Q: What does HSE06 hybrid DFT give for a H atom occupying an O lattice site (HO) (site 7 of 8) in SrZrP2O8 (P-1) (sublattice concentration 1/32)?
A: The lattice constant a is 5.163 Å, the lattice constant b is 7.908 Å, the lattice constant c is 8.060 Å, the mean distance from the doped site to its nearest neighbour is 1.409 Å and the change in volume per atom is 3.024 %.

Task: estimate the r2SCAN meta-GGA result for CeCoC2 (Cc).
Answer: lattice constant a 5.263 Å, lattice constant b 5.265 Å, lattice constant c 7.359 Å, density 7.396 g/cm³, mean distance to the nearest neighbour 1.839 Å and β of the conventional cell 100.8 °
In experiments on it, b = 5.386 Å (diffraction, on the paper's own axes).

Q: What does r2SCAN meta-GGA give for MgSc3Pd12 (P4/mmm)?
A: The lattice constant a is 3.965 Å and the lattice constant c is 15.85 Å.

Task: estimate the r2SCAN meta-GGA result for a Cu atom occupying a Mg lattice site (CuMg) (next to 8 Mg and 6 Zn) in Mg4Zn3 (R-3) (sublattice concentration 1/16).
Answer: lattice constant a 12.25 Å, lattice constant c 5.665 Å, mean distance from the doped site to its 14 nearest neighbours 2.980 Å and change in volume per atom -2.909 %

Q: What does r2SCAN meta-GGA give for TaIrCu4 (F-43m)?
A: The lattice constant a is 6.711 Å.

Task: estimate the r2SCAN meta-GGA result for an In atom occupying a Sb lattice site (InSb) in Sr4SbP2 (I-42d) (sublattice concentration 1/4).
Answer: lattice constant a 9.608 Å, lattice constant c 9.443 Å, mean distance from the doped site to its 8 nearest neighbours 3.549 Å and change in volume per atom 0.800 %

Q: What does r2SCAN meta-GGA give for Ta substituting for W (12-fold site) in TiW (R3) (1 in 16)?
A: The lattice constant a is 7.183 Å, the lattice constant c is 8.787 Å, the mean distance from the doped site to its 12 nearest neighbours is 2.867 Å and the change in volume per atom is 0.568 %.

Task: estimate the HSE06 hybrid DFT result for LaCrF6 (Fm-3m).
Answer: lattice constant a 8.469 Å, density 3.334 g/cm³, mean distance to the nearest neighbour 1.960 Å and shortest distance between two atoms 1.908 Å

Q: What does r2SCAN meta-GGA give for Y3Pd4Ga4 (Immm)?
A: The lattice constant a is 4.162 Å, the lattice constant b is 7.047 Å, the lattice constant c is 14.21 Å, the density is 7.739 g/cm³, the mean distance to the nearest neighbour is 2.687 Å and the mean distance from Pd to its 6 nearest neighbours is 2.716 Å.

Task: estimate the DFT (PBEsol) result for a (110) film of MgPtIn (film thickness ~11 Å).
Answer: lattice constant a 4.451 Å, lattice constant b 6.295 Å, mean distance to the nearest neighbour 2.678 Å and height between the outermost atoms 8.923 Å

Q: What does DFT (PBEsol) give for a Sb atom occupying a Zn lattice site (SbZn) in Zn4SnGeO8 (I-4m2) (sublattice concentration 1/8)?
A: The lattice constant a is 6.035 Å, the lattice constant c is 8.989 Å, the mean distance from the doped site to its 6 nearest neighbours is 2.231 Å and the change in volume per atom is 6.280 %.

Q: What does r2SCAN meta-GGA give for a Hf atom occupying a Sc lattice site (HfSc) in ScNiZn4 (Pmma) (sublattice concentration 1/4)?
A: The lattice constant a is 6.863 Å, the lattice constant b is 3.997 Å, the lattice constant c is 6.507 Å, the mean distance from the doped site to its nearest neighbour is 2.486 Å and the change in volume per atom is -0.798 %.